Computed values

We ran r²SCAN on zircon-type YCrO₄ and found that its E_coh is 6.00 eV atom⁻¹.

Experimentally, FeSe2 (Pnnm) has a Debye temperature of 366 K (calorimetric, near 0 K, from T^3 law). When marcasite-type FeSe₂ is calculated with OFR2, the longitudinal elastic wave velocity is 6.07 km/s, the transverse sound velocity is 3.73 km/s and the Debye temperature θ_D is 482 K.

We ran revPBE+D3 on Mo3 Ni2 O8 [P6₃mc] (remark: D3 may have made this false; in its own antiferromagnetic order) and found that its net magnetic moment μ is 0.00 Bohr magnetons per atom.

We ran r²SCAN on löllingite-type RuAs₂ and found that its E_coh is 4.46 eV atom⁻¹.

In the lab, B4 Cr3 (Immm) shows a = 2.949, b = 2.992 Å (powder, X-ray diffraction, on the paper's own axes). When B4 Cr3 [Immm] is calculated with GGA-PBEsol, the a is 2.921 Å, the lattice parameter b is 2.883 Å and the unit cell dimension c is 12.928 Å.

We ran r²SCAN0 on zircon-type CeVO₄ and found that its rigidity modulus μ of the isotropic aggregate is 40.3 GPa, its polycrystalline Young's modulus E is 109 GPa, its polycrystalline Poisson's ratio ν is 0.355, its second-order elastic constant C11 is 218 GPa, its second-order elastic constant C12 is 39.3 GPa and its second-order elastic constant C13 is 82.6 GPa.

We ran r²SCAN+rVV10 on L12 FePd₃ and found that its E_coh is 4.72 eV atom⁻¹.

Measurements on Sn2P2S6 (Pc) find a = 6.529, b = 7.485, c = 11.317 Å (on the paper's own axes). We ran r²SCAN on Sn2P2S6 [Pc] and found that its unit cell dimension c is 11.845 Å and its unit cell parameter beta is 123.87 degrees.

Experimentally, BaSnO3 (Pm-3m) has a bulk modulus of 145.87 GPa (cubic, ceramic, 298 K, about 95% dense, derived from measured E and G). We ran r²SCAN0 on cubic perovskite BaSnO₃ and found that its K_0 is 175 GPa.

When Ti₂InC MAX phase is calculated with revTPSS (remark: without LO-TO splitting), the highest phonon wavenumber at q = 0 (without LO–TO splitting) is 649 cm^-1.

Experimentally, Ti (P63/mmc) has a shear modulus of 45.6 GPa (α), a Young's modulus of 116 GPa (α, hcp, annealed), a Poisson's ratio of 0.33 (alpha, hcp, commercially pure), a C11 of 162.4 GPa (α, hexagonal close-packed, single crystal, 298 K, adiabatic), a C12 of 90 GPa (α (hcp), single crystal, 298 K) and a C13 of 66 GPa (single crystal). We ran rev-vdW-DF2 on alpha-Ti [P63/mmc] and found that its rigidity modulus μ of the isotropic aggregate is 46.5 GPa, its polycrystalline Young's modulus E is 123 GPa, its polycrystalline Poisson's ratio ν is 0.324, its second-order elastic constant C11 is 181 GPa, its second-order elastic constant C12 is 84.5 GPa and its second-order elastic constant C13 is 81.2 GPa.

When Ga1 S9 Sb1 Tb4 [Aea2] is calculated with BEEF-vdW, the heat of formation is -1.59 eV atom⁻¹.

When monoclinic KYbW₂O₈ is calculated with optB86b-vdW, the Yb spin magnetic moment m_s is 0.82 μ_B.

When CdS (P63mc) is measured, the static permittivity is 10. When wurtzite CdS is calculated with BLYP, the ε(0) is 11.0.

In experiments on Mn3O4 (I41/amd), the volume is 11.22 Å³/atom (diffraction). When hausmannite (Mn₃O₄) is calculated with vdW-DF2, the mean atomic volume is 11.9 Å³/atom.

In the lab, Cu2NiSn (Fm-3m) shows a volume of 13.26 Å³/atom (diffraction). When L21 Cu₂NiSn is calculated with optB88-vdW, the mean atomic volume is 14.0 Å³/atom.

We ran revTPSS on Br1 La1 O1 [P4/nmm] and found that its heat of formation is -3.07 eV atom⁻¹.

In experiments on Ir (Fm-3m), the bulk modulus is 371 GPa (polycrystal, 298 K). When fcc Ir [Fm-3m] is calculated with r²SCANh, the K_0 is 396 GPa.

As measured, NiS (P63/mmc) has a bulk modulus of 156 GPa (NiAs type, isothermal, powder XRD). When α-NiS is calculated with PBE0, the K_0 is 109 GPa.

Experimentally, RbCl (Fm-3m) has a band gap of 8.5 eV (NaCl structure). We ran optB88-vdW on rock-salt RbCl and found that its computed E_g (direct) is 4.88 eV.

As measured, BaH2 (Pnma) has a volume of 18.54 Å³/atom (diffraction). When BaH2 [Pnma] is calculated with HSE, the mean atomic volume is 18.5 Å³/atom.

Measurements on V2O3 (R-3c) find a volume of 9.88 Å³/atom (diffraction). When corundum-type V₂O₃ is calculated with revTPSS, the mean atomic volume is 9.8 Å³/atom.

Experimentally, Sr2MgSi2O7 (P-421m) has a volume of 13.81 Å³/atom (293 K, diffraction). When Sr-åkermanite (Sr2MgSi2O7) [P-421m] is calculated with BLYP, the mean atomic volume is 14.6 Å³/atom.

In experiments on Ge1 Li2 O3 (Cmc21), the optical gap is 6.0 eV. We ran PBE0 on Ge1 Li2 O3 [Cmc2₁] and found that its computed E_g (direct) is 6.51 eV.

We ran r²SCAN0 on Ni2 P1 [P-62m] and found that its Ni spin magnetic moment m_s is 0.40 μ_B.

Measurements on ZnF2 (P42/mnm) find a shear modulus of 39.33 GPa (rutile, 298 K, Hill average of single-crystal constants, ultrasonic pulse), a Poisson's ratio of 0.334 (rutile, 296 K, Hill average from single-crystal elastic constants, ultrasonic pulse), a C11 of 125.5 GPa, a C12 of 91.8 GPa and a C13 of 83 GPa. When tetragonal ZnF₂ is calculated with vdW-DF3-opt2, the rigidity modulus μ of the isotropic aggregate is 34.1 GPa, the polycrystalline Young's modulus E is 92.5 GPa, the polycrystalline Poisson's ratio ν is 0.357, the second-order elastic constant C11 is 122 GPa, the second-order elastic constant C12 is 96.9 GPa and the second-order elastic constant C13 is 90.1 GPa.

Measurements on Zr (P63/mmc) find a C33 of 164.8 GPa (single crystal, ultrasonic), a C44 of 32 GPa (single crystal, ultrasonic) and a C66 of 43.2 GPa (α, single crystal, 73 K). We ran LAK on α-Zr [P6₃/mmc] and found that its second-order elastic constant C33 is 165 GPa, its second-order elastic constant C44 is 43.9 GPa and its second-order elastic constant C66 is 47.6 GPa.

When Bi1 O12 Pb3 V3 [Cc] is calculated with r²SCAN+D4, the a is 10.798 Å, the lattice parameter b is 15.262 Å, the unit cell dimension c is 9.343 Å and the unit cell parameter beta is 125.30 degrees.

Measurements on Eu1 Ir2 Si2 (I4/mmm) find a = 4.084, c = 10.111 Å (300 K, synchrotron powder diffraction). When Eu1 Ir2 Si2 [I4/mmm] is calculated with vdW-DF3-opt2, the a is 4.098 Å and the unit cell dimension c is 10.105 Å.

We ran optB86b-vdW on orthorhombic ZnSb and found that its second-order elastic constant C33 is 90.1 GPa, its second-order elastic constant C44 is 19.0 GPa and its second-order elastic constant C66 is 31.5 GPa.

In experiments on YS (Fm-3m), the bulk modulus is 93 GPa (powder, high-pressure energy-dispersive XRD). When rock-salt YS [Fm-3m] is calculated with revTPSS, the K_0 is 98 GPa.

We ran vdW-DF2, Reuss's bound, as under hydrostatic pressure on Ca1 Zn2 [Imma] and found that its K_0 is 33 GPa.